As measured, ZnO (P63mc) at ambient pressure has a longitudinal speed of sound of 6350 m/s, a transverse speed of sound of 2.84 km/s (293 K) and a Debye temperature of 415 K. As measured, ZnO (wurtzite, P63mc) at ambient pressure has a Poisson's ratio of 0.35 (single crystal, average computed from measured stiffnesses). DFT (PBEsol) predicts that B3 zinc oxide (P = 3 GPa) has an elastic modulus C$_{44}$ of 59.93 GPa, a ν (Hill average) of 0.395, a longitudinal wave speed c$_L$ in a polycrystal of 5.970 km/s, a polycrystalline shear wave velocity of 2.487 km/s and a Debye temperature from elastic constants of 370.4 K.

DFT (PBEsol) predicts that HfPtSi (space group F$\bar{4}$3m) (+1.5% isotropic strain within the (111) plane) has a Hill shear modulus of 67.48 GPa, an E$_{Hill}$ of 177.6 GPa, an elastic strain energy of 7.244 meV atom⁻¹, an average in-plane normal stress (+ tensile, − compressive) of 4.459 GPa and a ν (Hill average) of 0.316.

r2SCAN meta-GGA predicts that Ti$_2$InC (space group P6$_3$/mmc) (-1% isotropic strain within the (0001) plane) has a density of electronic states g(E) within roughly 0.2 eV on either side of the Fermi level of 0.290 states/eV per atom, an elastic strain energy of 3.358 meV atom⁻¹ and an average in-plane normal stress (+ tensile, − compressive) of -3.647 GPa.

In experiments on GaAs (F-43m), the volume is 22.59 Å³/atom (diffraction). PET-OMat-S (machine-learned potential) gives GaAs (gallium arsenide) an atomic volume of 23.8 Å3/atom.

DFT-LDA predicts that auricupride (AuCu$_3$) (P = 12 GPa) has a density of electronic states g(E) within roughly 0.2 eV on either side of the Fermi level of 0.252 states/eV per atom.

rSCAN gives RuPd$_3$ (space group Pm$\bar{3}$m) a density of electronic states g(E) within roughly 0.4 eV on either side of the Fermi level of 1.432 states/eV per atom.

Measurements on GaSe0.5S0.5 (alloy, layered hexagonal, P63/mmc) find a highest zone-centre phonon of 340 cm⁻¹ (Raman spectroscopy). rev-vdW-DF2 gives Ga$_2$SeS (space group R3m) (remark: without LO-TO splitting) an ω$_{max}$(Γ) of 327 cm^-1.

In the lab, KI (Fm-3m) shows a band gap of 6.3 eV. GW (G₀W₀@PBEsol) gives rock-salt potassium iodide a computed minimum direct band gap of 6.139 eV.

WC predicts that HfTaCu$_2$ (space group P$\bar{6}$m2) (using the TiTaCu$_2$ cell parameters) has a density of electronic states g(E) within roughly 0.2 eV on either side of the Fermi level of 0.690 states/eV per atom and a Fermi velocity averaged over the Fermi surface of 3.389 10⁵ m/s.

In the lab, unstrained Ag (Fm-3m) shows a plasma energy of 9.1 eV (Drude model parameter), a plasma energy of 8.81 eV and a plasma energy of 9.1 eV (Drude, interband term separate). DFT-LDA predicts that Ag (silver) (+0.75% isotropic strain within the (001) plane) has a density of electronic states g(E) within roughly 0.2 eV on either side of the Fermi level of 0.251 states/eV per atom, a Fermi velocity averaged over the Fermi surface of 14.74 10⁵ m/s, a Drude plasma energy ħω_p averaged over directions of 9.439 eV, a Drude plasma frequency for light polarized in the basal plane of 9.438 eV, a c-axis Drude plasma frequency of 9.440 eV and a bulk resistivity × MFP, directional mean of 8.216 10⁻¹⁶ Ω m².

r²SCAN+SOC gives WTiC (space group Cmmm) a density of electronic states g(E) within roughly 0.2 eV on either side of the Fermi level of 0.463 states/eV per atom, a Drude plasma energy ħω_p averaged over directions of 4.266 eV and a bulk resistivity × MFP, directional mean of 12.46 10⁻¹⁶ Ω m².

r²SCAN+rVV10 gives TlSe-type TlInTe2 (space group I4/mcm) a reciprocal of the direction-averaged inverse hole effective mass of 0.321 m_e.

Experimentally, Pd (Fm-3m) has a Poisson's ratio of 0.39 (296 K, annealed), a longitudinal speed of sound of 4.57 km/s (ultrasonic), a transverse speed of sound of 1900 m/s, or 1.9 km/s (fcc) and a Debye temperature of 283 K (fcc, 0 K, calorimetric). DFT (PBEsol) gives Pd (palladium) a ν (Hill average) of 0.385, a longitudinal wave speed c$_L$ in a polycrystal of 4.741 km/s, a polycrystalline shear wave velocity of 2.053 km/s and a Debye temperature from elastic constants of 283.0 K.

GW (G₀W₀@PBE) gives MgLi2O2 (space group P-3m1) a computed band gap of 7.73 eV.

In the lab, SiO2 (amorphous) shows an electron mass of 0.5 m_e (film, tunnelling effective mass, thermally grown thin oxide, Fowler-Nordheim tunnelling). DFT-LDA gives alpha-quartz SiO2 (space group P3221) an electron effective mass of 0.49 m_e.

PET-OMAD-S (machine-learned potential) predicts that Mg$_8$SiGe$_3$ (space group Pm$\bar{3}$m) has a bulk modulus K of 50 GPa.